DFT results

Sb2Se3, 2D form; DFT (PBE); wavenumber of the lowest-lying optical phonon at the Brillouin zone centre (negative if imaginary) 48.34 1/cm
Fe7CoPdNi5 in #99, biaxial ε_∥ = -0.5%, (001) plane; MACE-MPA-0 (machine-learned potential); strain energy E_s 0.383 meV/atom; average in-plane stress (σ_xx + σ_yy)/2 (tensile > 0) -1.069 GPa
Mn3Sn in #194; DFT (LDA); DOS within ~0.2 eV of E_F 1.182 states/eV per atom; spin polarisation of the electronic states near the Fermi level 31.67 %; largest single-site spin moment (m_max) 1.573 μ_B [observed: ordered moment = 3 μB (hexagonal, AB-stacked breathing kagome, for Mn, neutron diffraction)]
TaSbSe5 in #107; revTPSS; DOS within ~0.2 eV of E_F 0.429 states/eV per atom
EuRe2AlC in #63; PBE+U; E_form -0.05 eV per atom
YLuO3 in R32; MACE-MPA-0+D3(BJ) (machine-learned potential); average volume per atom 14.0 A^3/atom
wurtzite LiBr in P63mc; DFT (PBEsol); E_form -1.66 eV per atom [observed: LiBr (Fm-3m): formation enthalpy = -350.2 kJ/mol (298 K, thermochemical tables)]
Hf2ZrS6 in #71; DFT (PBEsol); E_form -1.32 eV per atom